C on the N site (CN) in antiperovskite AlMn3N [No. 221] (12.5% C doping) was studied in DFT (PBEsol), where its unit-cell edge length a equals 3.727 angstrom, its mean dopant–neighbour distance over the 6 closest atoms equals 1.879 angstrom and its volume change per atom equals 0.306 %.

In substituting for Cd in BaCdAsF [P4/nmm] (1 in 8) was studied in DFT-LDA, where its unit-cell edge length a equals 4.391 angstrom, its lattice constant c equals 9.072 angstrom, its mean dopant–neighbour distance over the 8 closest atoms equals 2.953 angstrom and its volume change per atom equals 0.756 %.

Within DFT (PBE), Sn on the Al site (SnAl) (site 2 of 3) in Al3GaO6 [No. 146] (16.7% Sn doping) is found to have a unit-cell edge length a of 4.991 angstrom, a lattice constant c of 13.60 angstrom, a mean dopant–neighbour distance over the 6 closest atoms of 2.232 angstrom and a volume change per atom of 7.767 %.

Cd substituting for Mg in MgZnGe2O6 [R3] (1 in 4) was studied in DFT (PBE), where its unit-cell edge length a equals 5.056 angstrom, its lattice constant c equals 14.18 angstrom, its mean dopant–neighbour distance over the 6 closest atoms equals 2.276 angstrom and its volume change per atom equals 2.457 %.

Within DFT (PBEsol), O on the F site (OF) in chromium(II) fluoride [No. 14] (biaxial ε_∥ = -1.2% on (100), 4.17% O) is found to have a unit-cell edge length a of 3.495 angstrom, a lattice constant b of 4.615 angstrom, a lattice constant c of 5.445 angstrom, a mean dopant–neighbour distance over the 2 closest atoms of 1.919 angstrom and a volume change per atom of -3.043 %.

An atomically thin sheet of BaHfSe6 was studied in DFT (PBEsol), where its unit-cell edge length a equals 3.882 angstrom, its average nearest-neighbor distance ⟨d_NN⟩ equals 2.796 angstrom, its thickness excluding van der Waals radii equals 9.082 angstrom and its mean interatomic distance between barium and its 9 nearest neighbouring atoms equals 3.273 angstrom.

Within DFT (PBE), As on the Si site (AsSi) in C54-titanium disilicide (+1% biaxial strain in the (001) plane, 1/24 doping) is found to have a unit-cell edge length a of 4.854 angstrom, a lattice constant b of 8.350 angstrom, a lattice constant c of 8.550 angstrom, a mean dopant–neighbour distance over the 10 closest atoms of 2.727 angstrom and a volume change per atom of 0.077 %.

Within DFT (PBEsol), B substituting for C (next to 6 Nb) in Ta3Nb2C5 [R-3m] (6.67% B) is found to have a unit-cell edge length a of 3.149 angstrom, a lattice constant c of 38.57 angstrom, a mean dopant–neighbour distance over the 6 closest atoms of 2.250 angstrom and a volume change per atom of 0.552 %.

NbCo6Ge6 [P6/mmm] was studied in DFT (PBEsol), where its unit-cell edge length a equals 4.954 angstrom, its lattice constant c equals 7.659 angstrom, its density equals 8.999 g/cm³, its average nearest-neighbor distance ⟨d_NN⟩ equals 2.421 angstrom and its shortest nearest-neighbor distance equals 2.384 angstrom.

Within DFT (PBE), AlGa2InO6 [No. 146] is found to have a unit-cell edge length a of 5.127 angstrom and a lattice constant c of 13.80 angstrom.

Within DFT (PBEsol), alpha-cadmium sulfate is found to have a unit-cell edge length a of 6.519 angstrom, a lattice constant b of 4.736 angstrom and a lattice constant c of 4.768 angstrom. In the lab, CdSO4 (Pmn21) shows a = 6.558, b = 4.698, c = 4.719 Å (diffraction, on the paper's own axes).

Within DFT (PBEsol), cubic niobium-tin is found to have a unit-cell edge length a of 5.255 angstrom, a density of 9.093 g/cm³, an average nearest-neighbor distance ⟨d_NN⟩ of 2.705 angstrom and a mean interatomic distance between tin and its 12 nearest neighbouring atoms of 2.938 angstrom. When it is measured, a = 5.29 Å (beta-W type, 75.1 at.% Nb) and the density is 8.92 g/cm³ (Cr3Si type, from X-ray cell, X-ray density).

Within rev-vdW-DF2, Mo on the Hf site (MoHf) in HfSe4Zr [No. 164] (+1.5% biaxial strain in the (0001) plane, 1/4 doping) is found to have a unit-cell edge length a of 3.784 angstrom, a mean dopant–neighbour distance over the 6 closest atoms of 2.618 angstrom and a volume change per atom of -0.868 %.

Bi substituting for Te in Cd3Se2Te [P3m1] (1 in 4) was studied in DFT (PBE), where its unit-cell edge length a equals 4.459 angstrom, its lattice constant c equals 11.16 angstrom, its mean dopant–neighbour distance over the 4 closest atoms equals 2.879 angstrom and its volume change per atom equals 0.492 %.

ScPO4 [I-4] was studied in DFT (PBEsol), where its unit-cell edge length a equals 5.683 angstrom, its lattice constant c equals 8.041 angstrom, its density equals 1.789 g/cm³, its average nearest-neighbor distance ⟨d_NN⟩ equals 1.606 angstrom and its mean interatomic distance between scandium and its 4 nearest neighbouring atoms equals 1.945 angstrom. Experiment gives ScPO4 (pretulite, I41/amd) a density of 3.71 g/cm³ (calculated from X-ray cell).

Within DFT (PBEsol), Cl on the S site (ClS) in manganese sulfide [No. 166] (substituted fraction x = 1/14) is found to have a unit-cell edge length a of 3.561 angstrom, a lattice constant c of 8.689 angstrom, a mean dopant–neighbour distance over the 6 closest atoms of 2.739 angstrom and a volume change per atom of -0.261 %.

Within DFT (PBEsol), Ge on the Al site (GeAl) in Al2Ni [No. 164] (substituted fraction x = 1/18) is found to have a unit-cell edge length a of 2.789 angstrom, a lattice constant c of 6.028 angstrom, a mean dopant–neighbour distance over the 3 closest atoms of 2.447 angstrom and a volume change per atom of 0.156 %.

C2HgPbTi4 [No. 187] was studied in DFT (PBEsol), where its unit-cell edge length a equals 3.136 angstrom and its lattice constant c equals 13.88 angstrom.

Cl on the O site (ClO) in ruthenium dioxide [No. 205] (substituted fraction x = 1/16) was studied in DFT (PBEsol), where its unit-cell edge length a equals 4.883 angstrom, its mean dopant–neighbour distance over the 3 closest atoms equals 2.151 angstrom and its volume change per atom equals 4.092 %.

Within DFT-LDA, GaAlN2 [P-4m2] is found to have a unit-cell edge length a of 3.119 angstrom, a lattice constant c of 8.789 angstrom, a density of 4.844 g/cm³, an average nearest-neighbor distance ⟨d_NN⟩ of 1.901 angstrom and a mean interatomic distance between nitrogen and its 4 nearest neighbouring atoms of 1.908 angstrom.

Al on the Ge site (AlGe) (site 1 of 9) in Ge3Si [No. 1] (substituted fraction x = 1/27) was studied in DFT (PBEsol), where its unit-cell edge length a equals 3.973 angstrom, its lattice constant b equals 7.961 angstrom, its lattice constant c equals 8.888 angstrom, its mean dopant–neighbour distance over the 4 closest atoms equals 2.449 angstrom and its volume change per atom equals 0.335 %.

MoReS2Te2 [No. 44] was studied in r2SCAN meta-GGA, where its unit-cell edge length a equals 7.027 angstrom, its lattice constant b equals 7.349 angstrom and its lattice constant c equals 10.31 angstrom.

AlGa3P4 [No. 215] was studied in r2SCAN meta-GGA, where its unit-cell edge length a equals 5.459 angstrom.

Si on the Sb site (SiSb) (next to 3 Al and 1 Ga) in AlGaSb2 [No. 160] (substituted fraction x = 1/14) was studied in DFT (PBE), where its unit-cell edge length a equals 4.365 angstrom, its lattice constant c equals 21.45 angstrom, its mean dopant–neighbour distance over the 4 closest atoms equals 2.456 angstrom and its volume change per atom equals -2.026 %.

Within DFT (PBEsol), Sb on the Ti site (SbTi) (site 3 of 3) in HfO8Ti3 [No. 8] (16.7% Sb doping) is found to have a unit-cell edge length a of 10.63 angstrom, a lattice constant b of 3.866 angstrom, a lattice constant c of 7.685 angstrom, a mean dopant–neighbour distance over the 6 closest atoms of 1.996 angstrom and a volume change per atom of 2.737 %.

Cu2Sb2Sr [No. 129] was studied in r2SCAN meta-GGA, where its unit-cell edge length a equals 4.564 angstrom, its lattice constant c equals 10.79 angstrom, its density equals 6.772 g/cm³, its average nearest-neighbor distance ⟨d_NN⟩ equals 2.787 angstrom and its shortest nearest-neighbor distance equals 2.568 angstrom. Measurements on it find a = 4.516, c = 10.901 Å (CaBe2Ge2-type tetragonal, 300 K, powder XRD).

Within DFT (PBEsol), Hf on the Zr site (HfZr) in C2WZr [No. 187] (11.1% Hf doping) is found to have a unit-cell edge length a of 3.037 angstrom, a lattice constant c of 5.777 angstrom, a mean dopant–neighbour distance over the 6 closest atoms of 2.345 angstrom and a volume change per atom of -0.180 %.

face-centered cubic silver was studied in r2SCAN meta-GGA, where its unit-cell edge length a equals 4.104 angstrom. In the lab, it shows a = 4.086 Å (99.999% purity).

Within DFT (PBEsol), Cd on the In site (CdIn) in As3In4Sb [No. 215] (12.5% Cd doping) is found to have a unit-cell edge length a of 6.189 angstrom, a mean dopant–neighbour distance over the 4 closest atoms of 2.656 angstrom and a volume change per atom of -0.610 %.

Within r²SCAN+D3(BJ), HfSe8Ta2Zr [No. 10] is found to have a unit-cell edge length a of 6.280 angstrom, a lattice constant b of 3.605 angstrom, a lattice constant c of 12.44 angstrom and a lattice angle β of the conventional cell of 90.19 °.

Within r2SCAN meta-GGA, NbO6Sr2Ti [No. 123] is found to have a unit-cell edge length a of 5.620 angstrom and a lattice constant c of 3.989 angstrom.

Within DFT (PBE), Si on the As site (SiAs) (site 2 of 6) in AlAs2Ga [No. 8] (8.33% Si doping) is found to have a unit-cell edge length a of 17.78 angstrom, a lattice constant b of 4.042 angstrom, a lattice constant c of 8.148 angstrom, a mean dopant–neighbour distance over the 4 closest atoms of 2.439 angstrom and a volume change per atom of -0.202 %.